Calculated properties

According to r²SCAN, the (331) surface of Na3Pd20P6 (Fm-3m) has a γ_surf of 1.31 J m-2.
At the r²SCAN level, Ir₁₆Ga₄₈Cl (Fmmm, orthorhombic) (no spin) shows a mean atomic volume of 17.4 Å³ per atom.
At the G₀W₀@r2SCAN level, BiInTe (Pnma, orthorhombic) (start: r²SCAN) shows a min. Eg^dir (G0W0, r2SCAN start) of 1.05 eV and a r2SCAN-based G0W0 direct–fundamental gap difference of 0.00 eV.
At the r²SCAN level, BaPdBi (Pnma, orthorhombic) shows a mean atomic volume of 28.9 Å³ per atom.
According to r²SCAN, TiV₄W (C2/m, monoclinic) (no spin) has a volumetric mass density of 8.44 g/cc, a cohesive energy per atom of 5.21 eV/atom and a density of states at the Fermi level of 1.449 per eV per atom.
At the r²SCAN level, a (101̄2)-oriented YSc₂N₃ surface (P3̄m1, trigonal) shows a semilocal EA of 3.19 eV and a semi-local DFT ionization potential (IP) of 3.53 eV.
At the r²SCAN level, Zn3N4Se (Pmn21) shows a mean atomic volume of 11.5 Å³ per atom.
At the r²SCAN level, a (101̄)-oriented Fe₆Ga₂Al surface (C2/m, monoclinic) shows a γ_surf of 1.87 J m-2.
According to r²SCAN, Ti₆O₂N (P3̄1m, trigonal) has a total magnetic moment per atom of 0.00 μB/atom.
At the r²SCAN level, ZnIn₂GeN₄ (Pmn2₁, orthorhombic) shows a mean atomic volume of 13.4 Å³ per atom.
According to HSE, CdThMo₃O₁₂ (P6₃/m, hexagonal) has a computed smallest direct gap of 5.32 eV, a volumetric mass density of 4.99 g/cc and a signed distance to the hull of all other phases (positive above) of -7 meV per atom.
At the GGA-PBEsol level, ZrNbNi6 (P-6m2) shows a volumetric mass density of 9.10 g/cc, a signed distance to the hull of all other phases (positive above) of 12 meV per atom and a density of states at the Fermi level of 0.61 per eV per atom.
According to r²SCAN, Y₂Cu₁₇ (R3̄m, rhombohedral) has a volumetric mass density of 8.20 g/cc, a signed distance to the hull of all other phases (positive above) of 8 meV per atom, a cohesive energy per atom of 4.03 eV/atom and a density of states at the Fermi level of 0.44 per eV per atom.
According to r2SCAN+U, CuAs2O6 (C2/m) has an E_form of -1.27 eV/atom.
At the r²SCAN level, La5Ru19P12 (P-62m) shows a B0 of 207 GPa.
According to r²SCAN, a (110)-oriented AgCd surface (Pm3̄m, cubic) has an E_vac − EF of 4.41 eV.
According to r2SCAN, against HSE06's band edges, F in an interstitial position in zinc silicate-IV has an acceptor charge transition level referenced to the VBM of 1.90 eV and a depth of the deepest CTL from the closest band edge of 1.90 eV.
At the r2SCAN+rVV10 level, a (101)-oriented La₄N₃ surface (C2/m, monoclinic) shows a γ_surf of 0.77 J m-2.
According to r2SCAN+rVV10, a (211)-oriented Sc₂AuZn surface (P4/mmm, tetragonal) has a γ_surf of 1.68 J m-2.
At the r²SCAN level, Mg7Al22O40 (Cm) shows a mean atomic volume of 9.4 Å³ per atom.
At the r2SCAN+rVV10 level, SmHfF₇ (P2₁, monoclinic) shows an E_form of -4.28 eV/atom.
According to DFT-LDA, a (0001)-oriented Ti₅Sn₃ surface (P6₃/mcm, hexagonal) has an E_vac − EF of 3.91 eV.
According to r²SCAN, kesterite copper zinc germanium sulfide (I4̄, tetragonal) has an E_form of -0.57 eV/atom.
As measured, Cu2O (Pn-3m) has a volume of 12.97 Å³/atom (diffraction). According to r²SCAN, cuprous oxide (Pn3̄m, cubic) has a mean atomic volume of 12.8 Å³ per atom.
At the r²SCAN level, Sc₆Sn₂O (Fm3̄m, cubic) shows a surface energy for the energetically favored orientation and termination of 0.92 J m-2 and a Φ (lowest-energy face, lowest-energy termination) of 3.46 eV.
According to r²SCAN, Sr₂Ag₂ZrS₅ (C2/m, monoclinic) has a total magnetic moment per atom of 0.00 μB/atom.
According to r²SCAN, Hf₂CH₂ (P3̄m1, trigonal) has a computed band-gap energy of 0.00 eV.
According to r²SCAN, C in an interstitial position in Pd₄Pt₃ (C2/m, monoclinic) has a single-atom carbon binding energy in the host of -0.90 eV, a lattice volume expansion due to a single carbon interstitial of 9.2 Å3 and a change in total cell magnetisation on addition of one carbon atom of 0.00 μB.
As measured, Bi2Te3 (R-3m) has a bulk modulus of 28.1 GPa (powder, equation-of-state fit below 3.2 GPa). According to r²SCAN, rhombohedral Bi2Te3 (R-3m) has a B0 of 20 GPa.
Experimentally, CdAs2 (I4122) has a formation enthalpy of -18 kJ/mol. According to r²SCAN, CdAs2 (P43212) has an E_form of -0.14 eV/atom.
At the r²SCAN level, zinc titanium nitride (I4̄2d, tetragonal) (elements: metals) shows a lowest formation energy of an AB + BA antisite defect pair of 0.94 eV.
Experimentally, Sr3Cu2Sc2O5S2 (I4/mmm) has a band gap of 3.11 eV (powder, diffuse reflectance) and an optical gap of 3.1 eV (polycrystal, direct, bulk sample). At the HSE level, Sr3Cu2Sc2O5S2 (I4/mmm) shows a computed smallest direct gap of 3.05 eV, a bandgap calculated with spin–orbit coupling (SOC) of 3.04 eV, a volumetric mass density of 4.81 g/cc and a signed distance to the hull of all other phases (positive above) of 25 meV per atom.